hexagonal TiP [P6₃/mmc, hexagonal]
functional: LDA
remark: doubtful: it includes the strain energy of another functional's geometry
energy of formation: -1.34 eV/atom
experiment: formation enthalpy -283 kJ/mol, or -1.47 eV/atom (hexagonal, 298 K)

trigonal WSSe [P-3m1, trigonal], atomically thin sheet, layer number N = 1
functional: PBE0@PBE
calculated smallest direct gap: 2.986 eV
experiment: WSSe (alloy, P63/mmc): optical gap 1.77 eV (1 layer, micro-photoluminescence peak)

GeSiO4 [P-421m], neutral Ge-on-Si antisite, 24-atom cell, from the pure elements
functional: PBEsol
defect formation energy: 3.21 eV

BiSbTe₃, neutral V_Te center (next to 3 Bi and 3 Sb) in a sheet, 35-atom supercell
functional: PBE
electron affinity: 4.21 eV